Calculated properties

Compound  Space group  Case  Functional  Remark  Result  expt.
NaLiAl2O4  R-3m  2 + 2 superlattice  PBEsol  -  volume 8.8 Å³/atom  -
Ba2LaNbO6  I4/m  -  PET-OMAD-S (machine-learned potential)  -  volume 16.1 Å³/atom  Ba2LaNbO6 (C2/m): volume = 16.10 Å³/atom (diffraction)
Mg4HgZnTe6  P3m1  -  PBEsol  -  hole mass (harmonic mean over directions) 0.233 m_e; shear modulus (Hill average) 12.49 GPa; Young's modulus (Hill average) 33.82 GPa; elastic constant C11 56.18 GPa; elastic constant C12 31.49 GPa  -
Zr4RuPd  P4/mmm  -  r2SCAN+rVV10  -  density of states within about 0.2 eV of the Fermi level 0.756 states/eV per atom  -
Er2In2S  R-3m  -  SevenNet-l3i5 (machine-learned potential)  without LO-TO splitting  top optical phonon 314 cm-1  -
Ga4SnSb2Te  I-42m  at 2 GPa  PET-OMat-S (machine-learned potential)  -  lowest optical phonon at the zone centre (negative if imaginary) 41.96 cm⁻¹  -
PbCdSn2Te2Se2  Pmmm  -  HSE06  -  energy of formation -0.38 eV/atom  -
Cs4RbCuO2Se  P4/mmm  -  r²SCAN  without LO-TO splitting  top optical phonon 619 cm-1  -
CdCu2O3  Pmmn  -  r²SCAN  -  density 6.747 g/cm³; mean distance to the nearest neighbour 1.938 Å; lattice constant a 3.999 Å; lattice constant b 9.882 Å; lattice constant c 3.581 Å; mean distance from Cd to its 6 nearest neighbours 2.361 Å  -
MgZrCu4  F-43m  -  HSE06  -  volume 14.7 Å³/atom  -
GaGeO3  P-31m  -  r²SCAN  -  energy of formation -1.80 eV/atom  -
epsilon-tricobalt nitride  -  -1.5% biaxial strain in the (11-20) plane  PBEsol+DMFT  -  largest lasting moment of a d shell in the paramagnet 0.489 μB; largest instantaneous moment of a d shell 1.545 μB; mass enhancement of the quasiparticles 1.987  -
corundum-type divanadium trioxide  R-3c  -  HSE06  -  net moment 0.80 μB/atom  -
ScSiTe3  P-31m  -  r2SCAN+rVV10  -  energy of formation -0.81 eV/atom  -
B2S3  Cmc21  -  MACE-MPA-0 (machine-learned potential)  without LO-TO splitting  top optical phonon 666 cm-1  -
Hf2PdSi2  Immm  -  HSE06  without LO-TO splitting  top optical phonon 458 cm-1  -
Sr2MnO3  Immm  +1% uniaxial strain along [010], other dimensions held  HSE06  doubtful: the k-mesh, or the interpolation on it, may be too coarse  largest spin moment on one atom 3.471 μB  -
B3PAsSb  P3m1  at 4 GPa  N12  without LO-TO splitting  top optical phonon 801 cm-1  -
Na2TlTaSe4  I-42m  -  TM  -  mean electron mass 1.01 m_e  -
W3NbC2N2  Pmm2  -  LAK  -  density of states within about 0.2 eV of the Fermi level 0.252 states/eV per atom  -
InScGe2O7  C2  -  PBEsol  without LO-TO splitting  top optical phonon 959 cm-1  -
CaCuSi3  I4mm  -  PET-MAD-S 1.6 (machine-learned potential)  -  bulk modulus 87 GPa  -
Cs2GeCl5I  I4mm  -  r²SCAN  -  static permittivity 6.4  -
CaGa2S2Te2  C2  -  r2SCAN+D3(BJ)-ATM  -  hole mass (harmonic mean over directions) 0.505 m_e  -